Crystal	Symmetry	System	Functional	Remark	CBM effective mass [m_e]	experimental value
MgSiN2	R3m	-3% (0001) biaxial strain	AM05	-	0.40	-
BaAlBO3F2	P-62c	-1% (0001) biaxial strain	DFT (PBEsol)	-	0.45	-
Pb7S6Se	R3m	-	DFT (LDA)	doubtful: it relaxed to a cell whose proportions differ from the given one's by over 8%	0.46	-
LaLuTa2O8	C2	(001) in-plane biaxial strain of +2%, no out-of-plane cell relaxation	DFT (PBE)	doubtful	1.62	-
GaAlB2N4	P3m1	-	DFT (LDA)	doubtful	0.50	-
cubic SrTiO3	Pm-3m	at 2 GPa	TPSS	-	0.56	SrTiO3 (Pm-3m): electron mass = 1.5 mₑ (a cyclotron mass, at a low temperature, by quantum oscillations, on electron-doped single crystals)
SnO	Pmn21	-2% (010) biaxial strain	r2SCAN+rVV10	-	0.32	-
NaBiHf2O6	P4/mmm	-	DFT (r2SCAN)	-	0.45	-
thortveitite-type Mg2As2O7	C2/m	under uniaxial strain of -2% in the [100] direction	DFT (PBE)	-	0.40	-
YGa2N3	P-3m1	-	rSCAN	-	0.34	-
Cs2FI	R-3m	-	DFT (PBE)	-	0.40	-
Ge2SeTe	Cm	+1.5% uniaxial strain along [010], other dimensions held	DFT (PBEsol)	doubtful: the gap is so narrow that the bands may be inverted	0.13	-
ordered Mg0.2Zn0.8O	R-3m	shear strain of +2.25% between the [0001] and [11-20] directions	PBE+D3(BJ)	-	0.20	-
zinc-blende ZnS	F-43m	+1.2% biaxial strain in the (001) plane	DFT (PBE)	-	0.17	unstrained ZnS (zincblende, F-43m): electron mass = 0.34 m_e (average mass at zone centre)
Ge4SSe2Te	Pm	-	DFT (PBEsol)	doubtful	0.30	-
ordered Cd0.5Zn0.5Se	P3m1	under uniaxial strain of +1.5% in the [0001] direction	GLLB-SC	-	0.11	-
ScInSi2O7	C2/c	-	DFT (PBEsol)	-	0.46	-
cubic BaZrO3	Pm-3m	-	DFT (PBE)	-	0.50	-
InScO3	R3c	-	WC	-	0.39	-
Ga2Al2SnO8	C2/m	+1% (001) biaxial strain	DFT (PBEsol)	-	0.31	-
Ta2O5	C2/m	-0.5% biaxial strain in the (001) plane	optB88-vdW	-	0.46	-
LuNbO4	P-4m2	-	AM05	doubtful	0.59	-
PbHg3Zn2S6	P3m1	-	DFT (PBE)	doubtful: the gap is so narrow that the bands may be inverted	0.09	-
Pb4SSe2Te	Pm	-	GLLB-SC	-	0.56	-